DFT results

## TaRuAs (tantalum ruthenium arsenide) in F-43m
r²SCAN results
V/N: 17 Å³ per atom

## SiGeO<sub>4</sub> in C222<sub>1</sub>
r²SCAN results
V/N: 14 Å³ per atom

## BaCaNi<sub>2</sub>Si<sub>2</sub> (barium calcium nickel silicide) in P4mm
HSE06 results
V/N: 23 Å³ per atom

## KAuTe in F-43m
HSE06 results
V/N: 30 Å³ per atom
observed: KAuTe (P63/mmc): volume = 30.36 Å³/atom (diffraction)

## Lu<sub>2</sub>H<sub>2</sub>ClI<sub>3</sub> in P3m1
rVV10 results
V/N: 24 Å³ per atom

## Sr<sub>2</sub>GaSi (strontium gallium silicide) in Amm2
MS2 results
V/N: 29 Å³ per atom

## LaNiGe<sub>2</sub>Sn in I4mm
PBEsol results
V/N: 20 Å³ per atom

## In<sub>3</sub>Ga<sub>2</sub>P<sub>4</sub>Sb in R3m, +1.6% biaxial strain parallel to (0001)
N12 results
V/N: 25 Å³ per atom

## PbCd2SeTe2 in P3m1
vdW-DF2 results
V/N: 32 Å³ per atom

## SrGa2H2 in P-3m1
PET-OMAD-S (machine-learned potential) results
V/N: 15 Å³ per atom
observed: volume = 15.71 Å³/atom (diffraction)

## In<sub>4</sub>PSb<sub>3</sub> in R3m
LDA results
V/N: 31 Å³ per atom

## L12 TiCo3 in Pm-3m, -1.5% biaxial strain in the (001) plane
MACE-MPA-0 (machine-learned potential) results
V/N: 12 Å³ per atom
observed: unstrained TiCo3 (Pm-3m): volume = 11.38 Å³/atom (diffraction)

## B19 VPt, +4.5% uniaxial strain parallel to [001]
MEAM (force field) results
V/N: 14 Å³ per atom
observed: unstrained VPt (P4/mmm): volume = 14.08 Å³/atom (diffraction)

## Al3NPAs in Imm2, -1% uniaxial strain along [010]
PET-OMat-S (machine-learned potential) results
V/N: 17 Å³ per atom

## MgLaPd2Si in I-4m2
HSE06 results
V/N: 20 Å³ per atom

## Zn<sub>4</sub>SSe<sub>3</sub> in P-43m, pressurized to 4 GPa
PET-MAD-S 1.6+D3(BJ) (machine-learned potential) results
V/N: 20 Å³ per atom

## ZnCN2 in I-4m2
PBEsol results
V/N: 13 Å³ per atom
observed: ZnCN2 (I-42d): volume = 13.16 Å³/atom (293 K, diffraction)

## Hf<sub>3</sub>Nb<sub>5</sub>Ru<sub>4</sub> intermetallic in I4/mmm, -2% uniaxial strain parallel to [001]
r²SCAN+D3(BJ)-ATM+SOC results
V/N: 17 Å³ per atom

## alpha-quartz GeO<sub>2</sub>
r²SCAN results
V/N: 14 Å³ per atom
observed: volume = 13.54 Å³/atom (298 K, diffraction)

## ScAl3 in R-3m
r²SCAN results
V/N: 17 Å³ per atom

## Sc<sub>2</sub>S<sub>2</sub>Se in Immm, +2% uniaxial strain parallel to [001]
r²SCAN results
V/N: 23 Å³ per atom

## L12 TiPd<sub>3</sub>, +1% biaxial strain parallel to (001)
rVV10 results
V/N: 16 Å³ per atom
observed: unstrained TiPd3 (Pm-3m): volume = 13.94 Å³/atom (diffraction)

## 3R-MoSe2 in R3m, -2.4% uniaxial strain along [0001]
GFN1-xTB (tight binding) results
remark: doubtful: it relaxed to a cell whose proportions differ from the given one's by over 8%
V/N: 20 Å³ per atom

## Li<sub>2</sub>GeF<sub>6</sub> in P-31m
PBEsol results
V/N: 10 Å³ per atom
observed: Li2GeF6 (P321): volume = 10.48 Å³/atom (diffraction)

## FePtNi<sub>2</sub>N (iron platinum nickel nitride) in P4/mmm
PBEsol results
remark: not the ground state
V/N: 11 Å³ per atom

## YCo<sub>2</sub>SiAs in Fmm2
PBEsol results
V/N: 15 Å³ per atom

## NbRu<sub>5</sub> intermetallic in P-62m
PET-OMAD-S (machine-learned potential) results
V/N: 14 Å³ per atom

## Mo<sub>5</sub>W intermetallic in P4/mmm
GAM results
V/N: 16 Å³ per atom

## MgCdZn<sub>2</sub>Se<sub>4</sub> (magnesium cadmium zinc selenide) in Pmm2
LDA results
V/N: 24 Å³ per atom

## TiWCN in Amm2
HSE06 results
V/N: 10 Å³ per atom

## CoGe (cobalt germanide) in Pnma, -3% biaxial strain parallel to (010)
HSE06 results
V/N: 12 Å³ per atom

## YLuV2Se8 in I-4
r²SCAN results
V/N: 25 Å³ per atom